Calculated properties

Crystal & Space group & System & Functional & Remark & Result & experiment \\
\hline
rhombohedral Mn2Pt2SnSb & No. 160 & - & SevenNet-l3i5 (machine-learned potential) & - & formation energy -0.39 eV/atom & - \\
(11-20) rhombohedral ScAlO3 surface & No. 161 & 5.1-Å-thick slab & PBEsol & - & electron affinity 2.87 eV & - \\
tetragonal CuSe & No. 129 & 2D form, thickness of 2 layers & revPBE+D3(BJ) & - & density of states within about 0.2 eV of the Fermi level 0.732 states/eV per atom & - \\
zinc-blende CdO & - & In substituting for Cd (In_Cd), substitution level 1/16 & PET-OMat-S (machine-learned potential) & - & substitution energy -1.16 eV & - \\
(11-20) hexagonal TiS surface & No. 187 & 9.7-Å-thick slab & PBEsol & - & surface energy 1.99 J/m2 & - \\
trigonal ZrSn2S5Se & No. 156 & As substituting for S (As_S) (site 2 of 5), As doping level: 5% & TPSS & doubtful: the moment doesn't fit the electron count, so bands are partly filled on this k-mesh & net spin moment of the cell 0.778 μB; largest spin moment on one atom 0.210 μB & - \\
monoclinic HfTa2NbC4 & No. 12 & - & r²SCAN & - & density of states within about 0.4 eV of the Fermi level 0.290 states/eV per atom & - \\
tetragonal BaMn2Sb2 & No. 139 & - & PBEsol & not the ground state & lattice constant a 4.431 Å; lattice constant c 12.55 Å; density 6.617 g/cm³; mean distance to the nearest neighbour 2.824 Å; shortest distance between two atoms 2.638 Å & a = 4.397, c = 14.33 Å (tetragonal ThCr2Si2-type, single crystal, 300 K, single-crystal XRD) \\
trigonal ordered Sn0.5Ge0.5 & No. 156 & neutral Sn vacancy defect (Vac_Sn) (next to 4 Sn), 32-atom cell, Sn-rich growth conditions & MS2 & doubtful: it includes the strain energy of another functional's geometry & formation energy 1.11 eV & - \\
BaZnPF & P4/nmm & - & PBE & - & lattice constant a 4.180 Å; lattice constant c 9.564 Å; density 5.023 g/cm³; mean distance to the nearest neighbour 2.583 Å; shortest distance between two atoms 2.521 Å & a = 4.156, c = 9.457 Å (293 K, diffraction) \\
α-SrSi2 & - & - & r²SCAN & - & lattice constant a 6.539 Å & a = 6.515 Å (cubic, about 1.5 wt% Ca impurity, X-ray powder diffraction) \\
(110) tetragonal SiS2 surface & - & 12.0-Å-thick slab & HSE06@PBE & - & ionization potential 7.53 eV & - \\
Mg3Zn3S5Se & P3m1 & P substituting for S (site 4 of 5), 5% P & PBE & doubtful: the moment doesn't fit the electron count, so bands are partly filled on this k-mesh & net spin moment of the cell 0.779 μB; largest spin moment on one atom 0.250 μB & - \\
orthorhombic IrPdSi2 & No. 25 & Ga substituting for Si (Ga_Si) (site 4 of 6), Ga doping level: 8.33% & PBE & - & density of states within about 0.4 eV of the Fermi level 0.322 states/eV per atom & - \\
(001) orthorhombic NiB surface & No. 63 & 10.4-Å-thick slab & PBEsol & doubtful: it includes the strain energy of another functional's geometry & surface energy 2.85 J/m2 & - \\
cubic NaZnH3 & No. 221 & - & SCAN & - & density of states within about 0.4 eV of the Fermi level 0.052 states/eV per atom & - \\
MoPI & P63mc & sheet, 4 layers & r²SCAN & doubtful & work function 3.37 eV & - \\
rhombohedral Sb2S3 & No. 166 & Cl substituting for S (Cl_S) (6-fold site), biaxial ε∥ = -0.5% on (0001), doping level 1/21 & PBE+D3 & - & substitution energy 0.06 eV & - \\
(10-10) α-quartz SiO2 surface & - & 11.4-Å-thick slab & PBEsol & doubtful: the cell's symmetry or starting geometry may have kept it from a lower structure & surface energy 2.53 J/m2 & surface energy = 1 J/m² (quartz, single crystal, (10-10) face) \\
BN & Fmm2 & sheet, 1 layer & HSE03 & - & calculated smallest direct gap 5.841 eV & BN (hexagonal (layered), P63/mmc): smallest direct gap = 6.42 eV (film, 300 K, photocurrent excitation spectroscopy) \\
wurtzite AlP & - & Sb substituting for P (Sb_P), substitution level 1/18 & r²SCAN & doubtful: it includes the strain energy of another functional's geometry & substitution energy 1.53 eV & - \\
trigonal TaVC & No. 156 & - & PBE & - & elastic Debye temperature 481.6 K & - \\
orthorhombic ordered WSi1.5Ge0.5 & No. 38 & - & LDA & - & density of states within about 0.4 eV of the Fermi level 0.157 states/eV per atom & - \\
In & Im-3m & Ag substituting for In, 1 in 32 & SevenNet-0 (machine-learned potential) & - & substitution energy 0.05 eV & - \\